| formula | space group | system | theory | remark | result | lab value |
|---|---|---|---|---|---|---|
| orthorhombic O5SnW | Pmc2_1, #26 | +2% uniaxial strain along [001] | r2SCAN+SOC | - | average electron effective mass 1.24 mₑ | - |
| monoclinic CuGeMg2O4 | Cm, #8 | - | DFT (LDA) | doubtful: it includes the strain energy of another functional's geometry | E_form -1.94 eV per atom | - |
| 2H-Ge | - | - | DFT-PBE | - | volume 23.8 Å3/atom | Ge (Fd-3m): volume = 22.63 Å³/atom (diffraction) |
| monoclinic Al3GaIn2N6 | Cm, #8 | -3.6% biaxial strain in the (001) plane | MACE-MPA-0 (machine-learned potential) | - | energy relative to the unstrained structure 31.11 meV/atom; average in-plane stress (σxx + σyy)/2 (tensile > 0) -11.64 GPa | - |
| stannite Cu2GeS4Zn | - | - | DFT-r2SCAN | - | computed Eg 0.79 eV | band gap = 2.25 eV (stannite, 300 K, direct) |
| tetragonal CuGaS4Zn2 | I-42m, #121 | +0.75% uniaxial strain along [001] | DFT-PBEsol | - | energy relative to the unstrained structure 0.193 meV/atom; uniaxial stress (tension positive) 0.464 GPa | - |
| rhombohedral ordered In0.5Ga0.25Al0.25Sb | R3m, #160 | +3% biaxial strain in the (0001) plane | PET-OMat-S (machine-learned potential) | - | energy relative to the unstrained structure 15.39 meV/atom; average in-plane stress (σxx + σyy)/2 (tensile > 0) 2.371 GPa | - |
| trigonal SSeTeZn3 | P3m1, #156 | - | DFT-PBEsol | - | E_form -0.58 eV per atom | - |
| beta-GaN | - | +2.4% biaxial strain in the (110) plane | PW91 | without LO-TO splitting | ω_max(Γ) 539 cm-1 | unstrained GaN (F-43m): highest zone-centre phonon = 552 cm⁻¹ |
| La2NiZnO6 | R-3 | +3% uniaxial strain along [0001] | DFT-PBEsol | - | average strain perpendicular to the loading direction -0.937 % | - |
| Ga2SeS | - | sheet | DFT-PBEsol | doubtful | electron affinity (EA) 3.94 eV | - |
| monoclinic As2STe2 | C2/m, #12 | +2.4% biaxial strain in the (100) plane | DFT (LDA) | - | volume 25.3 Å3/atom | - |
| Ti4Co7Ge6 | Im-3m | at 8 GPa | DFT-PBEsol | - | volume 12.2 Å3/atom | - |
| greenockite (CdS) | - | -1% uniaxial strain along [11-20] | DFT-PBEsol | doubtful | static εr 9.6 | unstrained CdS (P63mc): static permittivity = 8.9 (300 K) |
| orthorhombic CoNi4Si10 | Immm, #71 | +2.4% biaxial strain in the (001) plane | DFT-PBEsol | - | a 3.891 angstrom; cell parameter along the b axis 5.468 angstrom; cell parameter along the c axis 18.64 angstrom; density ρ 4.812 g cm⁻³; mean nearest-neighbor separation 2.318 angstrom; shortest Si–neighbor distance in the first coordination shell 2.300 angstrom | - |
| monoclinic GeNi3PdSi3 | Pm, #6 | at 8 GPa | DFT-PBEsol | - | computed Eg 0.00 eV | - |
| orthorhombic Ga3NP2 | Cmc2_1, #36 | - | GLLB-SC | - | direction-averaged hole mass mh (harmonic mean) 0.561 mₑ | - |
| monoclinic Se5TaV | Pm, #6 | - | PBE+D3(BJ) | - | volume 27.4 Å3/atom | - |
| FeS | - | atomically thin sheet | HSEsol | - | computed Eg 0.00 eV | - |
| tetragonal CMn2ReSn | P4/mmm, #123 | -0.5% biaxial strain in the (001) plane | PW91 | - | density of electronic states g(E) within roughly 0.2 eV on either side of the Fermi level 0.591 states/eV per atom; spin polarization near EF -19.01 %; maximum local spin moment 1.452 Bohr magnetons | - |
| CoNi2Pt | P2/m | - | optB88-vdW | - | density of electronic states g(E) within roughly 0.2 eV on either side of the Fermi level 1.339 states/eV per atom; average Fermi velocity 2.618 10⁵ m/s; spin polarization near EF -68.17 %; maximum local spin moment 1.664 Bohr magnetons | - |
| hexagonal CW | P6_3mc, #186 | +1% biaxial strain in the (0001) plane | DFT-PBEsol | - | energy relative to the unstrained structure 1.298 meV/atom; average in-plane stress (σxx + σyy)/2 (tensile > 0) 1.894 GPa | - |
| tetragonal Al5Ni2 | I4/mmm, #139 | +1.2% uniaxial strain along [110] | MACE-MPA-0 (machine-learned potential) | - | energy relative to the unstrained structure 0.975 meV/atom; uniaxial stress (tension positive) 1.864 GPa | - |
| wurtzite AlN | P63mc | - | r2SCAN+D4 | - | static εr 8.1 | static permittivity = 8.7 (at 10 GHz) |